* triclinic ordered Sb₂S₀.₅Se₁.₅Te (space group P1, No. 1), neutral S on the Se site (S(Se)) (site 1 of 3), 30-site supercell: rev-vdW-DF2 theoretical largest gap near EF 0.481 eV, theoretical electronic gap between occupied and empty levels 0.481 eV
* tetragonal AlAs₂Ga₂P (space group I4̄m2, No. 119), neutral As on the P site (As(P)), 30-site supercell: GGA-PBEsol theoretical largest gap near EF 1.243 eV, theoretical electronic gap between occupied and empty levels 1.243 eV
* monoclinic ordered CdS₀.₈Se₀.₂ (space group Cm, No. 8): r²SCAN theoretical largest gap near EF 1.183 eV, theoretical electronic gap between occupied and empty levels 1.183 eV
* GeSi2O6 (space group C2): GGA-PBEsol theoretical largest gap near EF 4.494 eV, theoretical electronic gap between occupied and empty levels 4.494 eV
* monoclinic ordered W₀.₂₅Mo₀.₇₅S₀.₅Se₁.₅ (space group Cm, No. 8): HSE theoretical largest gap near EF 1.237 eV, theoretical electronic gap between occupied and empty levels 1.237 eV
* MgCd4STe4 (space group Cm), neutral Cd vacancy (site 4 of 4), 30-atom cell: PBE+D3(BJ) theoretical largest gap near EF 0.858 eV, theoretical electronic gap between occupied and empty levels 0.000 eV
* tetragonal Ba₂O₆SnZr (space group P4/mmm, No. 123), substitutional Bi impurity at the Zr site (Bi(Zr)), 1 of 4 replaced: LAK (remark: doubtful: the moment doesn't fit the electron count, so bands are partly filled on this k-mesh) theoretical largest gap near EF 0.919 eV, theoretical electronic gap between occupied and empty levels 0.000 eV; vs experiment: undoped BaZr0.5Sn0.5O3 (alloy, Pm-3m): band gap = 4.2 eV (UV-vis diffuse reflectance at room temperature)
* NaLiTa2O6 (space group R3): HSE06@PBE theoretical largest gap near EF 5.178 eV, theoretical electronic gap between occupied and empty levels 5.178 eV